Computed values

crystal, space group, case, method, result, experimental value
monoclinic diphosphorus triselenide, #14, -, PBE+D3(BJ), volume 24.4 Å³/atom, -
tetragonal ZnSn2O3, #129, -, rev-vdW-DF2, volume 17.3 Å³/atom, -
orthorhombic Pb2ZrSnO6, #25, on the lattice of Pb2ZrTiO6, DFT (LDA), mean distance to the nearest neighbour 2.087 Å; mean distance from the Sn site to its 5 nearest neighbours 1.994 Å, -
orthorhombic silicon(IV) oxide, #46, -, DFT-PBEsol, longest distance from O to its first shell of neighbours 1.624 Å, -
LiAuSb, F-43m, -, DFT-PBE, density of states within about 0.4 eV of the Fermi level 0.379 states/eV per atom, -
demicheleite-(Br) (BiSBr), Pnma, "+3% biaxial strain in the (100) plane, other dimensions held", HSE06@PBE, computed smallest direct gap 2.696 eV, "BiSBr (Pnma): smallest direct gap 1.97 eV (nanostructure, diffuse reflectance)"
columbite titanium(IV) oxide, -, "-1.5% biaxial strain in the (001) plane, other dimensions held", HSEsol, computed smallest direct gap 4.163 eV, "unstrained TiO2 (anatase, I41/amd): smallest direct gap 3.5 eV"
orthorhombic Lu4CoSn8, #25, +0.5% biaxial strain in the (001) plane, MACE-MPA-0 (machine-learned potential), "energy relative to the unstrained cell 0.348 meV/atom; mean in-plane stress, positive in tension 0.465 GPa", -